Crystal  Symmetry  System  Method  Remark  Result  observed
GeSi6C  Pm, #6  biaxially strained by +3% in the (010) plane  GFN1-xTB (tight binding)  -  volume 20 Å³/atom  -
NaCl-type indium monoarsenide  -  -  PBEsol  -  bulk modulus 72 GPa  bulk modulus 40.6 GPa (6-coordinate, high-pressure phase)
Rb4CoAuC4  P-3m1, #164  -  optB88-vdW  -  density of states within about 0.2 eV of the Fermi level 0.439 states/eV per atom; spin polarisation near the Fermi level -66.64 %; largest spin moment on one atom 0.449 μB  -
Sr3HfNb2O9  P4/mmm, #123  -  PBEsol  -  formation energy -3.1 eV/atom  -
TeSe  C2, #5  C2 chemical order, 33% hetero-pairs  PBEsol  -  formation energy 0.0 eV/atom  -
Co2CuNi  Cmmm, #65  -  revTPSS  doubtful: it includes the strain energy of another functional's geometry  formation energy 0.1 eV/atom  -
K3BiNb2O9  P4mm  +3.6% biaxial strain in the (001) plane  BLYP  -  density of states within about 0.4 eV of the Fermi level 0.206 states/eV per atom  -
Cu3CSe  Pmmm, #47  -  LDA  -  formation energy 0.5 eV/atom  -
CsCl-type RbI  Pm-3m  -  PET-OMAD-S (machine-learned potential)  -  bulk modulus 13 GPa  bulk modulus 13.7 GPa (extrapolated to zero pressure, where this structure is unstable, at 300 K, by x-ray diffraction under compression, on a polycrystal)
Li2ZnCdP2  P-4m2  +1% uniaxial strain along [100]  HSE06@PBE  -  calculated smallest direct gap 1.688 eV  -
PbS  -  sheet  vdW-DF2  -  mean in-plane Young's modulus of the sheet 48.54 N/m  -
NbMo3Se8  Pm, #6  -  PBE+D3(BJ)  -  volume 20 Å³/atom  -
Lu2TiAlO6  I4/m, #87  -  PBEsol  -  volume 10 Å³/atom  -
TmZrSb  I4/mmm, #139  +3.6% uniaxial deformation along [110]  PBEsol  -  density of states within about 0.2 eV of the Fermi level 3.737 states/eV per atom; spin polarisation near the Fermi level -74.21 %; largest spin moment on one atom 1.283 μB; energy relative to the unstrained cell 9.933 meV/atom; uniaxial stress, positive in tension 3.786 GPa  -
ordered In0.25Ga0.75Te  P3m1, #156  at the lattice parameters of InGa3Se4  SevenNet-0+D3(BJ) (machine-learned potential)  without LO-TO splitting  highest zone-center phonon 335 cm-1  -
Ge2Bi2Te5  Cm, #8  biaxially strained by +1.6% in the (001) plane, cell otherwise fixed  PBE  -  mean distance to the nearest neighbour 2.874 Å; shortest distance from Ge to its first shell of neighbours 2.743 Å; longest distance from Ge to its first shell of neighbours 3.446 Å  -